Calculated properties

- α-germanium selenide, -2% biaxial strain in the (100) plane: HSE06@PBE calculated minimum vertical band gap 1.409 eV; vs measured: unstrained GeSe (Pnma): smallest direct gap 1.15 eV (single crystal, room-temperature absorption)
- hafnium oxide in #137, +2% biaxial strain in the (001) plane, other dimensions held: HSE06@PBE calculated minimum vertical band gap 6.366 eV; vs measured: unstrained HfO2 (monoclinic, P21/c): smallest direct gap 5.61 eV (powder, 300 K, diffuse reflectance)
- silver antimonate in #148, on the lattice of NaSbO3: B3LYP calculated minimum vertical band gap 2.008 eV; vs measured: AgSbO3 (Fd-3m): optical gap 2.3 eV (at room temperature, by spectroscopic ellipsometry, on a polished pressed pellet)
- LaBiAl2O6 in #164: MS2 calculated minimum vertical band gap 2.670 eV
- GaAlO3 in Cm, -0.75% biaxial strain in the (001) plane: PBEsol calculated minimum vertical band gap 3.356 eV; vs measured: GaAlO3 (alloy, R-3c): band gap 6.45 eV (film, XPS energy-loss onset)
- LaScSi2O7 in #5, at 8 GPa: PBE0 calculated minimum vertical band gap 7.741 eV
- bismuth vanadate in #125, -1% biaxial strain in the (001) plane: PBEsol calculated minimum vertical band gap 1.354 eV
- Cu2InAlS4 in #82, +2% biaxial strain in the (001) plane: PBE+D3(BJ) calculated minimum vertical band gap 0.966 eV
- GaScN2 in #187: GW (G0W0 from PBEsol) calculated minimum vertical band gap 1.203 eV
- In2GeHfO7 in #8, +3% biaxial strain in the (001) plane, other dimensions held: PBEsol calculated minimum vertical band gap 2.185 eV
- wurtzite cadmium sulfide in #186: PBEsol calculated minimum vertical band gap 1.093 eV; vs measured: band gap 2.4 eV (bulk)
- wurtzite beryllium telluride: PBE calculated minimum vertical band gap 2.716 eV; vs measured: BeTe (F-43m): smallest direct gap 4.2 eV
- InTe, sheet, on the lattice of InSe: WC calculated minimum vertical band gap 1.599 eV
- cubic lead zirconate, on the lattice of BaZrO3: PBEsol calculated minimum vertical band gap 2.340 eV
- zincblende aluminum arsenide, at 2 GPa: GW (G0W0 from LDA) calculated minimum vertical band gap 2.554 eV; vs measured: AlAs (F-43m) at ambient pressure: smallest direct gap 3.13 eV (Gamma-Gamma)
- InAlAsSb in Pmm2, +1% biaxial strain in the (001) plane: PBEsol (remark: doubtful: the gap is so narrow that the bands may be crossed or inverted) calculated minimum vertical band gap 0.047 eV
- Ga4Se3S in #156, +2% biaxial strain in the (0001) plane: HSEsol calculated minimum vertical band gap 1.196 eV
- KSb2NbO6 in #99: GW (G0W0 from PBE) calculated minimum vertical band gap 1.957 eV
- LiAgGeS3 in #4, +2% biaxial strain in the (001) plane, other dimensions held: PBE calculated minimum vertical band gap 1.443 eV
- ScCdInO4 in #160, at 12 GPa: SCAN calculated minimum vertical band gap 1.776 eV
- In2AlGaO6 in #146, -1% biaxial strain in the (0001) plane: HSE06@PBE calculated minimum vertical band gap 3.891 eV
- GaAl3S6 in #146, +1.6% biaxial strain in the (0001) plane: GW (G0W0 from PBE) calculated minimum vertical band gap 3.019 eV
- rocksalt barium sulfide, at 1 GPa: HSE06 calculated minimum vertical band gap 3.314 eV; vs measured: BaS (NaCl structure, Fm-3m) at ambient pressure: smallest direct gap 3.94 eV (2 K, at X)
- thallium arsenic selenide in #160, at 1 GPa: GW (G0W0 from PBE) calculated minimum vertical band gap 0.976 eV; vs measured: Tl3AsSe3 (R3m) at ambient pressure: band gap 1.3 eV
- cubic zirconia: WC calculated minimum vertical band gap 3.651 eV; vs measured: ZrO2 (monoclinic, P21/c): smallest direct gap 5.3 eV (electron energy loss spectroscopy)
- GeSc2Se4, sheet, +0.75% biaxial strain in its plane: HSE06 calculated minimum vertical band gap 1.125 eV
- potassium carbonate in #194, -1.5% uniaxial strain along [0001]: HSE06@PBE calculated minimum vertical band gap 5.144 eV
- AlF3 in Pm-3m, -1% biaxial strain in the (001) plane: HSE06@PBE calculated minimum vertical band gap 11.06 eV; vs measured: unstrained AlF3 (R-3c): band gap 11.0 eV (approximate value)
- LuNaSSe in #109: LDA calculated minimum vertical band gap 1.704 eV
- Bi2Te2Se, 2D sheet: WC calculated minimum vertical band gap 1.174 eV
- GeSnSe4, 2D sheet, on the lattice of HfSnSe4: HSE06 calculated minimum vertical band gap 1.165 eV
- YScN2 in #123, -4.5% uniaxial strain along [100]: HSE06 (remark: doubtful: the step to a band edge, which was taken from another method's bands, may not hold here) calculated minimum vertical band gap 0.740 eV